monoclinic Lu7InCr12O48 [C2, no. 5] was studied in DFT-r2SCAN, where its bulk modulus B equals 75 GPa.

cubic NiGaSb [F-43m, no. 216] was studied in DFT-r2SCAN, where its bulk modulus B equals 105 GPa.

trigonal Zn2AuScO4 [P-3m1, no. 164] was studied in DFT-r2SCAN, where its bulk modulus B equals 151 GPa.

cubic TbGa3 [Pm-3m, no. 221] was studied in DFT-r2SCAN, where its bulk modulus B equals 75 GPa.

Within DFT-r2SCAN, pyrochlore lanthanum hafnate [Fd-3m, no. 227] is found to have a bulk modulus B of 175 GPa.

Within DFT-r2SCAN, orthorhombic NbRuSi2 [Pnma, no. 62] is found to have a bulk modulus B of 217 GPa.

monoclinic MnTi3O8 [P2/m, no. 10] was studied in r²SCAN+U, where its bulk modulus B equals 187 GPa.

Within DFT-r2SCAN, cubic iron monosilicide [Pm-3m, no. 221] is found to have a bulk modulus B of 271 GPa. As measured, FeSi (Pm-3m) has a bulk modulus of 225 GPa (powder, experimental equation of state to 67 GPa).